{"compound": "O5SnW", "space_group": "Pmn2_1, No. 31", "method": "r²SCAN+rVV10", "remark": "doubtful: it includes the strain energy of another functional's geometry", "E_form [eV atom⁻¹]": -1.99}
{"compound": "NbO4V", "space_group": "P-4m2, No. 115", "method": "DFT-PBEsol", "net magnetization [μB per atom]": 0.33}
{"compound": "NiO", "space_group": "Fm-3m", "method": "DFT-PBE", "remark": "not the ground state; doubtful", "average volume per atom [A^3/atom]": 9.3, "observed": "volume 9.11 Å³/atom (diffraction)"}
{"compound": "ilmenite-type MgO3Sn", "method": "HSEsol", "calculated lowest direct bandgap [eV]": 4.556}
{"compound": "AlMg", "space_group": "P4/mmm, No. 123", "method": "vdW-DF-cx", "near-Fermi-level density of states (DOS, window half-width ≈ 0.2 eV) [states/eV per atom]": 0.401, "average vF [10⁵ m/s]": 11.66}
{"compound": "WMo2GeSi5", "space_group": "Cm", "system": "-2.4% uniaxial strain along [010]", "method": "DFT-PBEsol", "near-Fermi-level density of states (DOS, window half-width ≈ 0.2 eV) [states/eV per atom]": 0.100, "strain energy [meV per atom]": 11.37, "uniaxial stress (+ tensile, − compressive) [GPa]": -11.26}
{"compound": "BaO6SrZr2", "space_group": "Amm2, No. 38", "system": "uniaxial strain ∥ [010]: +0.75%", "method": "DFT-PBEsol", "hole eff. mass (directional harmonic avg.) [m₀]": 1.248, "strain energy [meV per atom]": 0.508, "uniaxial stress (+ tensile, − compressive) [GPa]": 1.670}
{"compound": "beta-N4Si3", "system": "+3.6% [1-100] uniaxial strain, lateral dimensions fixed", "method": "DFT-PBE", "lowest zone-center optical phonon frequency (negative if imaginary) [cm⁻¹]": 182.2, "mean electronic dielectric constant ε∞": 4.341, "static refractive index n(0) averaged over directions": 2.084, "observed": "unstrained N4Si3 (P63/m): electronic permittivity 4; unstrained N4Si3 (β, P63/m): refractive index 2.05 (at 589 nm, least principal value)"}
{"compound": "AgCuRu", "space_group": "I4mm, No. 107", "system": "biaxial ε∥ = +1%, (110) plane", "method": "PET-OMat-S (machine-learned potential)", "strain energy [meV per atom]": 0.988, "mean in-plane normal stress in the tension-positive convention [GPa]": 1.105}
{"compound": "Ba2TlReO6", "space_group": "Fm-3m", "method": "DFT-PBE", "remark": "without LO-TO splitting", "maximum zone-center phonon frequency (no LO-TO splitting) [cm⁻¹]": 795}
{"compound": "ScCr2", "space_group": "P63/mmc", "method": "DFT-PBEsol", "near-Fermi-level density of states (DOS, window half-width ≈ 0.4 eV) [states/eV per atom]": 1.361}
{"compound": "Au4SbSn", "space_group": "R3, No. 146", "system": "external pressure of 4 GPa", "method": "DFT-r2SCAN", "average volume per atom [A^3/atom]": 20.0}